Computed values

As₂La₂O₂TiZn (P4̄m2, #115), -0.75% uniaxial strain along [100] / r2SCAN / calculated band gap Eg 0.00 eV
Ba₃HfO₉Ti₂ (Amm2, #38), -2.25% biaxial strain in the (010) plane, other dimensions held / HSE06 / calculated band gap Eg 3.93 eV
CLu₃P (Cmcm, #63) / PBEsol / calculated band gap Eg 0.00 eV
ordered Sn₀.₅Si₀.₅P (I4̄2d, #122) / HSE06 / calculated band gap Eg 0.00 eV
O₄VZr (P2/c, #13), spins ferromagnetic / HSE06 / calculated band gap Eg 2.38 eV
BaPt₄Y (F4̄3m, #216) / optPBE-vdW / calculated band gap Eg 0.00 eV
Ga₂InP₅Y₂ (I4mm, #107) / r2SCAN / calculated band gap Eg 0.00 eV
mercury(I) iodide (I4/mmm, #139), -1% biaxial strain in the (001) plane / GW (G₀W₀@r2SCAN) / calculated band gap Eg 2.86 eV [experiment: HgI (I4/mmm): band gap = 2.37 eV (at 300 K, by optical absorption, on a single crystal)]
AlGaSb₅Tl₃ (Imm2, #44), +1.6% biaxial strain in the (010) plane / rSCAN / calculated band gap Eg 0.00 eV
ordered Sc₀.₂In₀.₄Ga₀.₄N (R3m, #160) / r2SCAN / calculated band gap Eg 0.90 eV
AgAlCd₂S₄ (I4̄2m, #121) / r2SCAN / calculated band gap Eg 1.79 eV
Co₇Fe₂Ni₃ (Cm, #8) / PBEsol / calculated band gap Eg 0.00 eV
Al₂C₅CrMo₂ (R3m, #160) / LAK / calculated band gap Eg 0.00 eV
Bi₂Hf₆Sn (P6̄2c, #190) / r2SCAN+SOC / calculated band gap Eg 0.00 eV
α-niobium(IV) oxide (I4₁/a, #88), +1% biaxial strain in the (001) plane / rev-vdW-DF2 / calculated band gap Eg 0.39 eV [experiment: unstrained NbO2 (I41/a): band gap = 0.88 eV]
BaBiLi (P6₃/mmc, #194) / LDA / calculated band gap Eg 0.37 eV
ordered Sr₀.₅Ca₀.₅N₂ (C2, #5), at 6 GPa / HSE06 / calculated band gap Eg 0.00 eV
Cl₄F₂SnTl₂ (C2/m, #12), +1% biaxial strain in the (001) plane / HSE06 / calculated band gap Eg 3.98 eV
MoNbTe₄ (Amm2, #38), -0.8% uniaxial strain along [100] / HSE06 / calculated band gap Eg 0.00 eV
ordered K₀.₅Li₀.₅NbS₃ (R3, #146) / HSE06 / calculated band gap Eg 2.02 eV
BiGeSe₃ (R3̄, #148) / HSE06+D3 (remark: doubtful: two programs disagree under rev-vdW-DF2) / calculated band gap Eg 1.06 eV
CdGaNi₄Ti₂ (P4/mmm, #123), on the lattice of Ti2Ni4InGa / HSEsol (remark: doubtful: it relaxed to a cell whose proportions differ from the given one's by over 8%) / calculated band gap Eg 0.00 eV
monoclinic zirconium oxide / HSE06 / calculated band gap Eg 5.22 eV [experiment: band gap = 5.83 eV (monoclinic, direct)]
AgCa₄O₅ (I4/m, #87) / PBEsol / calculated band gap Eg 0.00 eV
LaCuF6 (R-3) / PBEsol+DMFT / calculated band gap Eg 3.07 eV
2H-gallium(III) arsenide / LDA / calculated band gap Eg 0.51 eV [experiment: GaAs (F-43m): band gap = 1.4 eV (300 K)]
Cs2AgIrCl6 (Fm-3m) / HSE06 / calculated band gap Eg 2.19 eV
Cu₂Pd₂Sn (C2/m, #12), +2% biaxial strain in the (001) plane / WC+SOC / calculated band gap Eg 0.00 eV
PtS₂Se₄Zr₂ (P3m1, #156) / HSE06 / calculated band gap Eg 0.77 eV
Cd₂MgNi₂O₅ (Cm, #8) / HSE06 (remark: doubtful) / calculated band gap Eg 1.49 eV
BaKP (F4̄3m, #216), +1.2% biaxial strain in the (110) plane / GW (G₀W₀@r2SCAN) / calculated band gap Eg 1.94 eV
TiSn3S7Se (R3m), +1% uniaxial strain along [0001] / evGW@r2SCAN / calculated band gap Eg 1.63 eV